Benchmark for MoSeCl3 (C2/c)

Volume: experiment: 24.53 Å³/atom (293 K, diffraction) | calculated: GGA-PBE 28.88 Å³/atom; r2SCAN+U+rVV10 24.73 Å³/atom; r2SCAN+rVV10 24.24 Å³/atom